Crystal, Symmetry, System, Functional, Volume [Å³/atom], experiment
AuGaPAs, "P3m1, No. 156", -, PBEsol, 21.5, -
Na2HgO2, "I4/mmm, No. 139", -, rev-vdW-DF2, 15.6, volume 15.58 Å³/atom (diffraction)
HfSiC2, "P-4m2, No. 115", +0.75% biaxial strain in the (001) plane, LAK, 13.4, -
Janus SnSSe, "P3m1, No. 156", +3% biaxial strain in the (0001) plane, LDA, 23.2, -
CdCl2-type CdBr2, "R-3m, No. 166", +1.2% biaxial strain in the (0001) plane, rev-vdW-DF2, 29.5, -
Ag2Ga3, P-3m1, -, AM05, 18.5, -
dolomite (CaMgC2O6), -, at 4 GPa, PBE, 10.6, CaMgC2O6 (R-3) at ambient pressure: volume 10.71 Å³/atom (diffraction)
D022 TiAl3, I4/mmm, +2% uniaxial strain along [110], MACE-MPA-0 (machine-learned potential), 15.8, -
Hf2Pd, "I4/mmm, No. 139", -0.5% biaxial strain in the (001) plane, r2SCAN, 19.2, unstrained Hf2Pd (I4/mmm): volume 19.48 Å³/atom (diffraction)
PbSnSeTe, "R3m, No. 160", -, PET-OMAD-S (machine-learned potential), 29.7, -
AlAg, "R-3m, No. 166", -, PBEsol, 16.2, -
antifluorite Li2Te, Fm-3m, at 4.5 GPa, PBEsol, 19.6, Li2Te (Fm-3m) at ambient pressure: volume 22.93 Å³/atom (diffraction)